F₄Sn (I4̄3m) by PET-OMat-S+D3(BJ) (machine-learned potential) -> lowest Γ-point phonon frequency excluding acoustic modes (imaginary reported as negative) 66.52 cm⁻¹
AlLiMg₂Se₄ (I4̄) by r²SCAN -> lowest Γ-point phonon frequency excluding acoustic modes (imaginary reported as negative) 83.96 cm⁻¹, average ε_∞ 4.403, directionally averaged long-wavelength refractive index 2.098, birefringence (n_e − n_o) -0.007
LiNbS₃ (Amm2) by PET-OMAD-S (machine-learned potential) -> lowest Γ-point phonon frequency excluding acoustic modes (imaginary reported as negative) -130.2 cm⁻¹
CdHgSeTe (R3m) by GGA-PBEsol -> lowest Γ-point phonon frequency excluding acoustic modes (imaginary reported as negative) 20.30 cm⁻¹
Y6AlGaSe4 (C2/m), +1% biaxial strain in the (001) plane by GGA-PBEsol -> lowest Γ-point phonon frequency excluding acoustic modes (imaginary reported as negative) 80.19 cm⁻¹
BaSrHf2O6 (R3) by GGA-PBEsol -> lowest Γ-point phonon frequency excluding acoustic modes (imaginary reported as negative) 102.3 cm⁻¹, average ε_∞ 4.061, directionally averaged long-wavelength refractive index 2.015, birefringence (n_e − n_o) -0.085
AlCdCuS₃ (Cm) by HSE -> lowest Γ-point phonon frequency excluding acoustic modes (imaginary reported as negative) 61.84 cm⁻¹
kesterite Cu2ZnSnSe4 (I-4) by r²SCAN -> lowest Γ-point phonon frequency excluding acoustic modes (imaginary reported as negative) 60.96 cm⁻¹, orientation-averaged phonon thermal conductivity at 300 K 7.075 W/(m K), lattice thermal conductivity perpendicular to the c axis at 300 K 6.937 W/(m K), lattice thermal conductivity parallel to c (300 K) 7.352 W/(m K), average κ_L at 300 K (isotopically pure) 7.146 W/(m K); vs lab value: thermal conductivity = 3.2 W/(m K), thermal conductivity = 3.3 W/(m K) (300 K)
CaNiSe₂ (Cmcm) by GGA-PBEsol -> lowest Γ-point phonon frequency excluding acoustic modes (imaginary reported as negative) -63.23 cm⁻¹
BiCrO₃ (R3c) by GGA-PBEsol -> lowest Γ-point phonon frequency excluding acoustic modes (imaginary reported as negative) 83.34 cm⁻¹
Ge₅N₈Sn (F4̄3m), +1.6% (001) biaxial strain by GGA-PBEsol -> lowest Γ-point phonon frequency excluding acoustic modes (imaginary reported as negative) 136.2 cm⁻¹, orientation-averaged phonon thermal conductivity at 300 K 25.82 W/(m K), lattice thermal conductivity perpendicular to the c axis at 300 K 24.68 W/(m K), lattice thermal conductivity parallel to c (300 K) 28.12 W/(m K), average κ_L at 300 K (isotopically pure) 26.97 W/(m K)
NbS₂ (R3̄m) by DFT-LDA -> lowest Γ-point phonon frequency excluding acoustic modes (imaginary reported as negative) 230.7 cm⁻¹
AuO₂Rb₅Te (P4/mmm) by GGA-PBEsol -> lowest Γ-point phonon frequency excluding acoustic modes (imaginary reported as negative) 44.40 cm⁻¹, average ε_∞ 3.483, orientation-averaged phonon thermal conductivity at 300 K 0.830 W/(m K), lattice thermal conductivity perpendicular to the c axis at 300 K 0.803 W/(m K), lattice thermal conductivity parallel to c (300 K) 0.885 W/(m K), average κ_L at 300 K (isotopically pure) 0.833 W/(m K)
Al₂B₃Ga₂P₇ (I4̄m2) by GGA-PBEsol -> lowest Γ-point phonon frequency excluding acoustic modes (imaginary reported as negative) 74.09 cm⁻¹
AlBrS (P3m1) by r2SCAN+D3(BJ) -> lowest Γ-point phonon frequency excluding acoustic modes (imaginary reported as negative) 83.51 cm⁻¹, orientation-averaged phonon thermal conductivity at 300 K 3.292 W/(m K), lattice thermal conductivity perpendicular to the c axis at 300 K 4.392 W/(m K), lattice thermal conductivity parallel to c (300 K) 1.092 W/(m K), average κ_L at 300 K (isotopically pure) 3.304 W/(m K)
BeMg3S3Se (R3m) by PET-OMat-S (machine-learned potential) -> lowest Γ-point phonon frequency excluding acoustic modes (imaginary reported as negative) 41.37 cm⁻¹